Computed values

* Be3Al2Si6O18 [P6/mcc]: vdW-DF3-opt2 V/N 11.9 Å^3/atom [observed: volume = 11.63 Å³/atom (diffraction)]
* rock salt magnesium sulfide [Fm-3m]: PBEsol formation energy from the elements -1.48 eV atom⁻¹ [observed: formation enthalpy = -84.39 kcal/mol (298 K)]
* Heusler Ru2TiSn [Fm-3m]: SCAN a 6.232 Å
* haydeeite (Cu3Mg(OH)6Cl2): r²SCANh θ_Debye 437 K
* A15 vanadium-gallium: r2SCAN formation energy from the elements -0.25 eV atom⁻¹
* ruthenium: PBE+D3 vL 7.04 km s⁻¹, vT 4.12 km s⁻¹, θ_Debye 571 K [observed: longitudinal speed of sound = 6.78 km/s (single crystal, 295 K), transverse speed of sound = 3740 m/s (hcp), Debye temperature = 600 K (hexagonal, approximate)]
* orthorhombic beryllium silicon nitride [Pna21]: PET-OMat, Reuss's bound at 300 K, on a structure that the potential relaxed and DFT didn't bulk modulus 218 GPa
* Li2PbGeS4 [I-42m]: r²SCAN+rVV10 V/N 20.6 Å^3/atom
* gold: rVV10 vL 2.96 km s⁻¹, vT 0.973 km s⁻¹, θ_Debye 124 K [observed: longitudinal speed of sound = 3.37 km/s, transverse speed of sound = 1200 m/s (293 K, hard-drawn), Debye temperature = 175 K (resistivity, electrical conductivity)]
* L12 FePd3: AM05 V/N 14.0 Å^3/atom
* Sc5Si3 [P63/mcm]: rev-vdW-DF2 V/N 19.3 Å^3/atom
* spinel germanium nitride: BEEF-vdW stiffness matrix element C33 339 GPa, stiffness matrix element C44 212 GPa, stiffness matrix element C66 212 GPa
* GdAl2 [Fd-3m]: PBE+D3 V/N 19.8 Å^3/atom
* chalcopyrite copper indium sulfide [I-42d]: r²SCAN+D3 vL 4.84 km s⁻¹, vT 2.36 km s⁻¹, θ_Debye 283 K [observed: Debye temperature = 264 K (chalcopyrite)]
* AgBiP2Se6 [R-3], geometry optimized at the r²SCAN+rVV10 level: G₀W₀@r²SCAN, plus r²SCAN's shift by spin-orbit coupling calculated Eg^dir 1.86 eV [observed: smallest direct gap = 1.67 eV (at 20 K, by thermoreflectance, on a thin flake)]
* Tl6SeI4 [P4/mnc]: HSEsol calculated electronic band gap 1.83 eV [observed: band gap = 1.86 eV (single crystal, indirect)]
* MoPt [Pmma]: PET-OMATPES (a learned potential that was trained on r²SCAN), at its own relaxed structure and not DFT's formation energy from the elements -0.34 eV atom⁻¹
* Ruddlesden-Popper strontium orthotitanate [I4/mmm], based on the r2SCAN crystal structure: HISS calculated electronic band gap 4.26 eV [observed: band gap = 3.52 eV (powder, 295 K, diffuse reflectance)]
* SrCu2O2 [I41/amd]: revTPSS calculated Eg^dir 1.66 eV [observed: band gap = 3.2 eV (p-type)]
* tetravanadium heptoxide [P-1]: rev-vdW-DF2 formation energy from the elements -2.51 eV atom⁻¹ [observed: formation enthalpy = -2657 kJ/mol (298 K)]
* Pd2In3 [P-3m1]: RPBE formation energy from the elements -0.44 eV atom⁻¹ [observed: formation enthalpy = -0.5724 eV/atom (powder, 320 K, tin solution calorimetry)]
* Bi4O3(BO3)2 [P21/c]: r²SCAN+rVV10 cohesion energy 5.05 eV atom⁻¹
* C15 TaV2 [Fd-3m]: r²SCAN, corrected for spin-orbit coupling formation energy from the elements -0.13 eV atom⁻¹
* SrIn2As2 [P63/mmc]: HSE06+D3 a 4.177 Å, length of lattice vector c 17.894 Å [observed: a = 4.222, c = 18.11 Å (hexagonal EuIn2P2 type, single crystal, 200 K, single-crystal X-ray diffraction)]